DFT results

cadmium monoantimonide [Pbca]
functional: HSE06+D3
theoretical energy band gap: 0.56 eV
measured: band gap 0.46 eV

CsTa3O6(SeO3)2 [P-3m1]
functional: r2SCANh
theoretical energy band gap: 4.03 eV

antifluorite disodium selenide, r2SCAN+rVV10 optimized structure
functional: G0W0 from HSE06
theoretical energy band gap: 4.41 eV

Na2Zn3(SeO3)4 [C2/c], on the r2SCAN structure
functional: r2SCANh
theoretical energy band gap: 4.89 eV